DFT results

At the optB88-vdW level, HfZrCN (space group P3m1) shows a theoretical bandgap energy of 0.00 eV. According to DFT (PBE), TiO<sub>2</sub>(B) (+1.5% isotropic strain within the (001) plane) has a theoretical bandgap energy of 2.82 eV. Experimentally, TiO2 (TiO2 (B), C2/m) has a band gap of 3.0 eV (n-type). At the SCAN level, MnTe (space group I-4m2) shows a maximum site-projected spin moment of 4.324 Bohr magnetons. Experiment gives MnTe (NiAs type, P63/mmc) an ordered moment of 5 μB (for Mn). According to PBE+D3, In<sub>2</sub>SeS (space group R3m) (external pressure of 4 GPa) has a theoretical min. direct gap of 0.673 eV. According to DFT (PBEsol), Al2PAs (space group Cm) (+1% uniaxial strain along [100]) has a theoretical bandgap energy of 1.28 eV. According to DFT (PBE), ScAlN2 (space group P4/mmm) (on the lattice of ScGaN2) has a lowest zone-centre optic mode frequency (negative when imaginary) of -117.4 1/cm. At the WC level, In<sub>2</sub>Ga<sub>3</sub>PSb<sub>4</sub> (space group R3m) (-3% isotropic strain within the (10-10) plane) shows an E<sub>strained</sub> − E<sub>unstrained</sub> of 16.45 meV per atom and a ⟨σ<sub>∥</sub>⟩ (tension positive) of -2.999 GPa. According to r2SCAN meta-GGA, osbornite (TiN) (+2% isotropic strain within the (110) plane) has a volume per atom of 9.8 Å³ per atom. In experiments on unstrained TiN (Fm-3m), the volume is 9.49 Å³/atom (diffraction). At the DFT-LDA level, HgZn<sub>2</sub>PAs (space group P4mm) shows a ΔE<sub>f</sub> of 0.12 eV atom⁻¹. At the PET-MAD-S 1.6 (machine-learned potential) level, GeSi<sub>5</sub>N<sub>8</sub> (space group Pm) shows a lowest zone-centre optic mode frequency (negative when imaginary) of 155.5 1/cm. According to Stillinger-Weber (force field), CdZn<sub>5</sub>S<sub>6</sub> (space group P3m1) (external pressure of 0.5 GPa) has a volume per atom of 20.4 Å³ per atom. At the r2SCAN meta-GGA level, PbZn<sub>2</sub>SeTe<sub>2</sub> (space group Imm2) (remark: doubtful) shows a hole effective mass (harmonic mean over directions) of 0.442 m₀. At the GW (G₀W₀@PBE) level, Li<sub>4</sub>Br<sub>3</sub>Cl (space group Pm-3m) (applied [001]–[110] shear of +1.12%) shows a theoretical min. direct gap of 7.399 eV. At the SevenNet-l3i5 (machine-learned potential) level, W<sub>3</sub>ZrSi<sub>5</sub> (space group Cm) shows a K<sub>0</sub> of 183 GPa. At the PET-OMat-S+D3(BJ) (machine-learned potential) level, Ge<sub>4</sub>SSe<sub>7</sub> (space group C2) (+1.5% isotropic strain within the (010) plane) (remark: doubtful: it relaxed to a cell whose proportions differ from the given one's by over 8%) shows a volume per atom of 26.2 Å³ per atom. At the PBE+U level, PtCoO<sub>2</sub> delafossite shows a theoretical bandgap energy of 0.00 eV. Experiment gives it a band gap of 0 eV (delafossite 3R, metallic, no gap). At the DFT (PBE) level, Ru<sub>2</sub>NbVN<sub>4</sub> (space group Cm) shows a min. Ru–1NN distance of 2.029 Å and a maximum first-shell Ru–neighbour separation r<sub>max</sub> of 2.288 Å. At the DFT (PBE) level, SrCaTi<sub>2</sub>O<sub>6</sub> (space group P4/mmm) (in the unit cell of SrCaHf<sub>2</sub>O<sub>6</sub>) shows a theoretical min. direct gap of 1.747 eV. According to DFT-LDA, CdPbPF (space group P-6m2) has a ρ<sub>calc</sub> of 6.088 g cm⁻³, a mean nearest-neighbour (NN) spacing of 2.456 Å, a unit-cell parameter a of 4.868 Å, a lattice parameter c of 4.912 Å and a mean bond length between the Pb site and its 5 nearest neighbours of 2.669 Å. According to r2SCAN meta-GGA, LaBi2FeO6 (space group R3) (at 10 GPa) has a relative change in volume ΔV/V<sub>0</sub> of -9.249 %. At the MACE-MPA-0 (machine-learned potential) level, Cs<sub>5</sub>Cl<sub>3</sub>Br<sub>2</sub> (space group Cmmm) shows a K<sub>0</sub> of 14 GPa. According to DFT (PBEsol), HfZrN2 (space group P-6m2) (+2.25% biaxial strain in the (10-10) plane) has a lattice parameter c of 5.534 Å, a ρ<sub>calc</sub> of 10.35 g cm⁻³, a mean nearest-neighbour (NN) spacing of 2.250 Å, a min. Hf–1NN distance of 2.242 Å, a maximum first-shell Hf–neighbour separation r<sub>max</sub> of 2.290 Å and an ε<sub>⊥</sub> (normal to the (10-10) plane) of -1.214 %. At the DFT (PBE) level, SrCeO<sub>3</sub> (space group P3m1) (+2.4% isotropic strain within the (0001) plane) shows a static dielectric constant κ of 37.8. At the DFT (PBE) level, high quartz (SiO<sub>2</sub>) (+2% isotropic strain within the (0001) plane) (remark: doubtful) shows an E<sub>strained</sub> − E<sub>unstrained</sub> of 4.877 meV per atom.